When rock-salt SrSe (Fm-3m) is calculated with HSE06@PBE, the computed bandgap energy is 3.09 eV. In the lab, it shows an optical gap of 3.73 eV (NaCl type, 300 K, absorption edge). We ran r2SCAN meta-GGA on W2IrAg (Pmm2) and found that its ΔHf is 0.28 eV atom⁻¹. When WSiC2 (P-4m2) is calculated with DFT (PBEsol), the Debye characteristic temperature from elastic data is 435.8 K. When Ca3Al2Si2 (Immm) is calculated with DFT (PBEsol), the DOS within ~0.2 eV of EF is 0.288 states/eV per atom, the polycrystalline shear modulus in the Voigt-Reuss-Hill approximation is 37.08 GPa, the Hill-averaged Young's modulus is 90.02 GPa, the ν (Hill average) is 0.214, the polycrystalline P-wave velocity is 6.665 km/s and the aggregate shear-wave velocity VS is 4.021 km/s. We ran MEAM (force field) on titanium nitride (TiN) (+1.6% [111] uniaxial strain) and found that its volume per atom is 9.6 Å3/atom. As measured, unstrained TiN (Fm-3m) has a volume of 9.51 Å³/atom (diffraction). When LaAuGe (P63mc) (+0.8% uniaxial strain along [0001]) is calculated with r2SCAN meta-GGA (remark: doubtful), the DOS within ~0.2 eV of EF is 0.220 states/eV per atom. We ran DFT (PBE) on B1 tantalum carbide (at 10 GPa) and found that its computed bandgap energy is 0.00 eV. We ran DFT (PBEsol) on CuAu-ordered Ga2PAs (P-4m2) (+1.5% biaxial strain in the (001) plane) and found that its volume per atom is 21.7 Å3/atom. When Ti2MoCN2 (P3m1) (in the Ti2HfCN2 lattice) is calculated with WC, the DOS within ~0.2 eV of EF is 0.516 states/eV per atom. We ran DFT (PBEsol) on ordered Sc0.5In0.5N (R-3m) and found that its computed minimum direct energy gap is 2.520 eV. When Hf2NbC2N (P3m1) is calculated with PET-OMAD-S (machine-learned potential), the lowest ω_opt(Γ) (< 0 if imaginary) is 111.1 cm⁻¹. We ran DFT (PBEsol) on ordered Zn0.5Cd0.5Te (P-4m2) and found that its CBM effective mass is 0.07 m_0. When diyttrium carbide (Y2C) (R-3m) (at 1.5 GPa) is calculated with DFT (PBEsol), the DOS within ~0.2 eV of EF is 0.927 states/eV per atom, the ⟨vF⟩ is 2.304 10⁵ m/s, the unscreened plasma energy averaged over polarisation directions is 2.711 eV, the basal-plane Drude plasma energy ħω_p is 3.020 eV, the unscreened plasma frequency along c is 1.952 eV and the orientationally averaged ρλ figure of merit is 16.50 10⁻¹⁶ Ω m². We ran PET-OMAD-S (machine-learned potential) on ordered Mg0.5Cd0.5Te (P3m1) and found that its volume per atom is 33.8 Å3/atom. When cesium silver bismuth chloride double perovskite is calculated with HSE06@PBE, the computed minimum direct energy gap is 3.923 eV. We ran AM05 on LuIn3 (Pm-3m) (remark: doubtful: it includes the strain energy of another functional's geometry) and found that its ΔHf is -0.38 eV atom⁻¹. We ran DFT (PBE) on anatase titanium dioxide (I4_1/amd) (at 5 GPa) and found that its CBM effective mass is 0.58 m_0. In the lab, TiO2 (anatase, I41/amd) at ambient pressure shows an electron mass of 1 m_e (smallest effective mass, slightly oxygen-deficient). We ran DFT (PBEsol) on zinc-blende ZnSe (F-43m) (at 2 GPa) and found that its ν (Hill average) is 0.330, its polycrystalline P-wave velocity is 4.521 km/s, its aggregate shear-wave velocity VS is 2.275 km/s and its Debye characteristic temperature from elastic data is 272.4 K. As measured, ZnSe (F-43m) at ambient pressure has a longitudinal speed of sound of 4.27 km/s (298 K), a transverse speed of sound of 2.46 km/s and a Debye temperature of 271 K. As measured, ZnSe (zinc blende, F-43m) at ambient pressure has a Poisson's ratio of 0.28. When alpha-tin (Fd-3m) (-3% equibiaxial strain in (001), other strain components zero) is calculated with DFT (PBE), the DOS within ~0.2 eV of EF is 0.042 states/eV per atom. When NbW3 (P4/mmm) is calculated with DFT (PBEsol), the orientationally averaged ρλ figure of merit is 9.029 10⁻¹⁶ Ω m², the basal-plane resistivity scaling figure of merit (ρ0λ) is 9.109 10⁻¹⁶ Ω m², the product of resistivity and electron mean free path along the c direction is 8.872 10⁻¹⁶ Ω m², the ν (Hill average) is 0.304, the polycrystalline P-wave velocity is 5.249 km/s and the aggregate shear-wave velocity VS is 2.787 km/s. We ran DFT (PBE) on Nb (Im-3m) (+1.5% biaxial strain in the (001) plane, other dimensions held) and found that its DOS within ~0.2 eV of EF is 1.546 states/eV per atom, its ⟨vF⟩ is 5.489 10⁵ m/s, its unscreened plasma energy averaged over polarisation directions is 9.109 eV, its basal-plane Drude plasma energy ħω_p is 9.063 eV, its unscreened plasma frequency along c is 9.200 eV and its orientationally averaged ρλ figure of merit is 3.930 10⁻¹⁶ Ω m². When unstrained Nb (Im-3m) is measured, the plasma energy is 7.91 eV (from infrared Drude fit, optical) and the product of resistivity and mean free path is 3.72 10⁻¹⁶ Ω m² (the material constant of Mayadas et al.). We ran DFT (PBEsol) on Co3NiSi8 (Pm-3m) and found that its ρ is 5.065 g/cm³, its mean NN distance is 2.301 Å, its unit-cell parameter a is 5.323 Å, its mean Co–neighbor distance (8 nearest neighbors) is 2.299 Å and its mean Ni–neighbor distance (8 nearest neighbors) is 2.323 Å. When potassium lanthanum sulfide (KLaS2) (R-3m) (at 1.5 GPa) is calculated with DFT (PBEsol), the (V − V0)/V0 is -3.413 %. We ran r2SCAN meta-GGA on ordered InP0.5Sb0.5 (R-3m) and found that its bulk elastic modulus is 66 GPa.